| Formula | Space group | expt. | Functional | Result |
|---|---|---|---|---|
| Hf2N | P-3m1 | - | RPA on RPBE's orbitals, for r2SCAN's lowest face | surface energy by the RPA 1.95 J/m² |
| Ba2Ru7O18 | P-1 | - | r²SCAN | shear modulus 71 GPa; Young's modulus 180 GPa |
| CdGeTeO6 | P312 | - | HSE06 | computed band gap 3.77 eV |
| Zn3WO6 | C2/c | - | r2SCAN+rVV10 | shear modulus 53 GPa; Young's modulus 141 GPa |
| Zr3As2N2 | P-3m1 | - | PBEsol | bulk modulus 164 GPa |
| AgNbO3 | R3c | AgNbO3 (Pbcm): band gap = 2.8 eV (polycrystal, UV-vis absorption) | PBEsol | computed least direct gap 1.94 eV |
| Sc3V2Si3 | P6_3/mcm | - | r²SCAN | volume 16.6 Å³ per atom |
| Au6AlS2 | P2_1/m | - | r²SCAN | volume 19.6 Å³ per atom |